{"formula": "LaUPu2O8", "sg": "Pmmm", "xc": "DFT (r2SCAN)", "volume per atom [Å³ per atom]": 13.6}
{"formula": "HfTa₂Ga", "sg": "Cmcm, orthorhombic", "xc": "DFT (r2SCAN)", "volume per atom [Å³ per atom]": 18.5}
{"formula": "CoPtN", "sg": "R-3m, rhombohedral", "xc": "DFT (r2SCAN)", "volume per atom [Å³ per atom]": 10.7}
{"formula": "CsKCaI₄", "sg": "I4mm, tetragonal", "xc": "r²SCAN+rVV10", "volume per atom [Å³ per atom]": 48.0}
{"formula": "Mg₃Zn₂Sn", "sg": "P4/mmm, tetragonal", "xc": "DFT (r2SCAN)", "volume per atom [Å³ per atom]": 19.4}
{"formula": "HfRhGa2", "sg": "Cmcm", "xc": "DFT (r2SCAN)", "volume per atom [Å³ per atom]": 16.2}
{"formula": "SrPt₂Zn", "sg": "R-3m, rhombohedral", "xc": "DFT (r2SCAN)", "volume per atom [Å³ per atom]": 19.0}
{"formula": "ZrSCl3", "sg": "P2/c", "xc": "r²SCAN+rVV10", "volume per atom [Å³ per atom]": 26.2}
{"formula": "BaMg₅Si₂", "sg": "Immm, orthorhombic", "xc": "DFT (r2SCAN)", "volume per atom [Å³ per atom]": 23.9}
{"formula": "VZn2In", "sg": "P4/mmm", "xc": "DFT (r2SCAN)", "volume per atom [Å³ per atom]": 16.0}
{"formula": "Na₄CaU₃N₈", "sg": "R-3m, rhombohedral", "xc": "DFT (r2SCAN)", "volume per atom [Å³ per atom]": 14.6}
{"formula": "MgPtZn₂", "sg": "Fm-3m, cubic", "xc": "DFT (r2SCAN)", "volume per atom [Å³ per atom]": 14.8}
{"formula": "Sr₃TeO₄Br₂", "sg": "Amm2, orthorhombic", "xc": "DFT (r2SCAN)", "volume per atom [Å³ per atom]": 21.4}
{"formula": "Ba4RhBi", "sg": "C2/c", "xc": "DFT (r2SCAN)", "volume per atom [Å³ per atom]": 42.8}
{"formula": "Sr₂CuRhO₆", "sg": "I4/m, tetragonal", "xc": "DFT (r2SCAN)", "volume per atom [Å³ per atom]": 12.0}
{"formula": "Ba₂MgPd₄Bi₃", "sg": "P-4m2, tetragonal", "xc": "r²SCAN+rVV10", "volume per atom [Å³ per atom]": 25.2}
{"formula": "NiMnFeSe₃", "sg": "P2₁/m, monoclinic", "xc": "r²SCAN+rVV10", "volume per atom [Å³ per atom]": 19.7}
{"formula": "Pt₂B", "sg": "P6₃/mmc, hexagonal", "xc": "DFT (r2SCAN)", "volume per atom [Å³ per atom]": 12.8}
{"formula": "LaAgAu₄", "sg": "F-43m, cubic", "xc": "DFT (r2SCAN)", "volume per atom [Å³ per atom]": 20.5}
{"formula": "C10H6Br2Cl2CuI2N2", "sg": "C2/c", "xc": "r²SCAN+rVV10", "volume per atom [Å³ per atom]": 15.9}
{"formula": "ScW₆Mo₅", "sg": "Immm, orthorhombic", "xc": "DFT (r2SCAN)", "volume per atom [Å³ per atom]": 16.0}
{"formula": "BaGdB₁₂", "sg": "P4/mmm, tetragonal", "xc": "DFT (r2SCAN)", "volume per atom [Å³ per atom]": 10.4}
{"formula": "BaPdAl", "sg": "P2₁3, cubic", "xc": "DFT (r2SCAN)", "volume per atom [Å³ per atom]": 27.8}
{"formula": "La₆MgCo₂", "sg": "Immm, orthorhombic", "xc": "DFT (r2SCAN)", "volume per atom [Å³ per atom]": 29.4}
{"formula": "SrPtAuBi₂", "sg": "P2₁/m, monoclinic", "xc": "r²SCAN+rVV10", "volume per atom [Å³ per atom]": 26.6}
{"formula": "CaAuF₅", "sg": "P-1, triclinic", "xc": "DFT (r2SCAN)", "volume per atom [Å³ per atom]": 17.0}
{"formula": "C₆H₁₅Cl₂N", "sg": "P-1, triclinic", "xc": "r²SCAN+rVV10", "volume per atom [Å³ per atom]": 9.1}
{"formula": "PdBrCl₃", "sg": "P1, triclinic", "xc": "r²SCAN+rVV10", "volume per atom [Å³ per atom]": 24.9}
{"formula": "C14 ErMg₂", "xc": "DFT (r2SCAN)", "volume per atom [Å³ per atom]": 25.3, "observed": "volume 25.20 Å³/atom (diffraction)"}
{"formula": "K2PbMnCl6", "sg": "C2/m", "xc": "r²SCAN+U+rVV10", "volume per atom [Å³ per atom]": 28.2}
{"formula": "PbCuScSeS₂", "sg": "Cmcm, orthorhombic", "xc": "DFT (r2SCAN)", "volume per atom [Å³ per atom]": 21.1}
{"formula": "HfIr₄Zn₂Ga", "sg": "P4/mmm, tetragonal", "xc": "DFT (r2SCAN)", "volume per atom [Å³ per atom]": 14.5}